[HSE] Rb2LiAuH4 (space group Fddd): calculated electronic band gap = 2.95 eV
[HSE] Cd2Sn2SbP3 (space group C2, No. 5): calculated electronic band gap = 0.81 eV
[HSE] Mg2AsH (space group P21/m, No. 11): calculated electronic band gap = 2.57 eV
[HSE] Sr5In2N4 (space group Cmce, No. 64): calculated electronic band gap = 0.00 eV
[r²SCAN] HfZrC (space group C2/m, No. 12): calculated electronic band gap = 0.00 eV
[HSE] Cu2Sn2Cl7 (space group C2/m, No. 12): calculated electronic band gap = 1.05 eV
[r²SCAN] K2Cd2TeO6 (space group C2/m, No. 12): calculated electronic band gap = 2.33 eV
[r²SCAN] Y4NiB14 (space group P4/mnc): calculated electronic band gap = 0.00 eV
[HSE] LaYCrN4 (space group P21/m, No. 11): calculated electronic band gap = 2.41 eV
[r²SCAN] Ta14NbW (space group Cmmm, No. 65): calculated electronic band gap = 0.00 eV
[HSE] TlHfPS5 (space group P-1, No. 2): calculated electronic band gap = 2.70 eV
[HSE] Cs2PCl7 (space group Fm-3m, No. 225): calculated electronic band gap = 1.88 eV
[HSE] Ba2CoO4 (space group P21/c, No. 14): calculated electronic band gap = 3.08 eV
[GW (G₀W₀@r2SCAN)] Bi4Te3S3 (space group R3m, No. 160): calculated electronic band gap = 0.77 eV; vs measured: Bi2Te1.5S1.5 (alloy, R-3m): band gap = 0.2 eV (ARPES at 10-80 K)
[r²SCAN] SrAu (space group Pnma, No. 62): calculated electronic band gap = 0.00 eV
[r²SCAN] Rb2PuO5 (space group P4/mmm): calculated electronic band gap = 0.00 eV